DFT results

Q: What does PET-OMAD-S (machine-learned potential) give for monoclinic Cu2ZnGeTe3S (space group Cm) (+3.6% [010] uniaxial strain, lateral dimensions fixed) (remark: without LO-TO splitting)?
A: The highest zone-center phonon is 291 cm-1.

Task: estimate the rVV10 result for hexagonal close-packed argon (at 8 GPa) (remark: without LO-TO splitting).
Answer: highest zone-center phonon 214 cm-1

Task: estimate the PET-OMat-S+D3(BJ) (machine-learned potential) result for tetragonal K2TlVSe4 (space group I-42m) ([001] axis strained uniaxially by -2%) (remark: without LO-TO splitting).
Answer: highest zone-center phonon 371 cm-1

Task: estimate the DFT (LDA) result for cubic ScZrSi4 (space group F-43m) (remark: without LO-TO splitting).
Answer: highest zone-center phonon 425 cm-1

Q: What does DFT (r2SCAN) give for hexagonal barium oxide (space group P63/m) (remark: without LO-TO splitting)?
A: The highest zone-center phonon is 406 cm-1.
As measured, BaO (Fm-3m) has a highest zone-centre phonon of 146 cm⁻¹ (infrared TO mode).

Task: estimate the MACE-MPA-0 (machine-learned potential) result for rhombohedral NaDyS2 (space group R-3m) (-1% biaxial strain parallel to (11-20)) (remark: without LO-TO splitting).
Answer: highest zone-center phonon 265 cm-1

Task: estimate the HSEsol result for hexagonal Ti2NiPdGa2 (space group P-6m2) (at 12 GPa) (remark: without LO-TO splitting).
Answer: highest zone-center phonon 362 cm-1

Task: estimate the DFT-PBEsol result for rhombohedral LaBN2 (space group R-3m) (-1.5% biaxial strain parallel to (10-10)) (remark: without LO-TO splitting).
Answer: highest zone-center phonon 1705 cm-1

Q: What does DFT (r2SCAN) give for Mg2PbSnTe4 (space group Pmm2) (remark: without LO-TO splitting)?
A: The highest zone-center phonon is 192 cm-1.

Q: What does hybrid DFT (HSE06) give for Nb4B2SnO (space group P-6m2) (remark: without LO-TO splitting)?
A: The highest zone-center phonon is 715 cm-1.

Task: estimate the optB88-vdW result for CaZrO3 (space group Pm-3m) (on the lattice of CaGeO3) (remark: doubtful: the result may have an error that comes from the set-up or the analysis; without LO-TO splitting).
Answer: highest zone-center phonon 1024 cm-1

Task: estimate the DFT-PBEsol result for orthorhombic TiRuAl4 (space group Cmmm) (remark: without LO-TO splitting).
Answer: highest zone-center phonon 418 cm-1

Task: estimate the DFT (r2SCAN) result for cubic MoMn2Al (space group Fm-3m) (biaxially strained by -4.5% in the (001) plane, cell otherwise fixed) (remark: doubtful; without LO-TO splitting).
Answer: highest zone-center phonon 362 cm-1

Q: What does DFT-PBEsol give for rock-salt GaTe (space group Fm-3m) (-2% uniaxial strain along [111]) (remark: without LO-TO splitting)?
A: The highest zone-center phonon is 96 cm-1.
When unstrained GaTe (C2/m) is measured, the highest zone-centre phonon is 284 cm⁻¹ (Raman scattering).

Task: estimate the hybrid DFT (HSE06) result for CsAuF6 (space group R-3m) (-1% biaxial strain in the (0001) plane) (remark: without LO-TO splitting).
Answer: highest zone-center phonon 642 cm-1
In the lab, unstrained CsAuF6 (R-3) shows a highest zone-centre phonon of 640 cm⁻¹ (powder, infrared absorption).

Task: estimate the DFT (r2SCAN) result for AgZnAlTe3 (space group Cm) (remark: without LO-TO splitting).
Answer: highest zone-center phonon 329 cm-1

Task: estimate the DFT (r2SCAN) result for orthorhombic HfTiSi (space group Ima2) (remark: without LO-TO splitting).
Answer: highest zone-center phonon 394 cm-1

Q: What does DFT-PBEsol give for Cu3Sn (space group P63/mmc) (+3% biaxial strain in the (11-20) plane) (remark: without LO-TO splitting)?
A: The highest zone-center phonon is 214 cm-1.

Task: estimate the PET-OMat-S (machine-learned potential) result for AsTe2 (space group C2/m) (remark: without LO-TO splitting).
Answer: highest zone-center phonon 207 cm-1

Q: What does r2SCAN+rVV10 give for trigonal HfTaSe2Te2 (space group P-3m1) (remark: without LO-TO splitting)?
A: The highest zone-center phonon is 232 cm-1.

Task: estimate the DFT (r2SCAN) result for rhombohedral Ga5N3As2 (space group R3m) (at 7.5 GPa) (remark: without LO-TO splitting).
Answer: highest zone-center phonon 678 cm-1

Task: estimate the DFT-PBEsol result for tetragonal Ag2CdSiTe4 (space group I-42m) (remark: without LO-TO splitting).
Answer: highest zone-center phonon 343 cm-1

Task: estimate the DFT-PBEsol result for monoclinic Sc5Nb2O12 (space group C2/m) (remark: without LO-TO splitting).
Answer: highest zone-center phonon 774 cm-1

Task: estimate the hybrid DFT (HSE06) result for HfRh2Fe (space group P4/mmm) (remark: not the ground state; without LO-TO splitting).
Answer: highest zone-center phonon 227 cm-1

Q: What does CHGNet 0.3.0+D3(BJ) (machine-learned potential) give for 3R-MoSe2 (space group R3m) (-3% uniaxial strain along [11-20]) (remark: without LO-TO splitting)?
A: The highest zone-center phonon is 290 cm-1.
In experiments on MoSe2 (bilayer, P63/mmc), the highest zone-centre phonon is 354 cm⁻¹ (few layers, 2 layers, 4 K, near-resonant Raman).

Task: estimate the DFT (r2SCAN) result for orthorhombic Sr2Cu3O5 (space group Cmmm) (remark: without LO-TO splitting).
Answer: highest zone-center phonon 572 cm-1

Task: estimate the DFT-PBEsol result for trigonal CsLiSnF6 (space group P312) (at the lattice parameters of CsLiTiF6) (remark: without LO-TO splitting).
Answer: highest zone-center phonon 554 cm-1

Q: What does hybrid DFT (HSE06) give for tetragonal Nb2SiP (space group P4mm) (remark: without LO-TO splitting)?
A: The highest zone-center phonon is 375 cm-1.

Q: What does PET-MAD-S 1.6+D3(BJ) (machine-learned potential) give for rhombohedral Cs2TeN2 (space group R-3m) (remark: without LO-TO splitting)?
A: The highest zone-center phonon is 2357 cm-1.

Q: What does DFT-PBEsol give for AgTaO3 (space group C2/m) (-1.6% biaxial strain in the (010) plane) (remark: without LO-TO splitting)?
A: The highest zone-center phonon is 924 cm-1.

Task: estimate the DFT-PBEsol result for rhombohedral RbCd4P2As (space group R-3m) (+1.5% biaxial strain parallel to (0001)) (remark: without LO-TO splitting).
Answer: highest zone-center phonon 273 cm-1

Task: estimate the DFT (r2SCAN) result for davemaoite (calcium metasilicate) (space group Pm-3m) ([001] axis strained uniaxially by +2%) (remark: without LO-TO splitting).
Answer: highest zone-center phonon 754 cm-1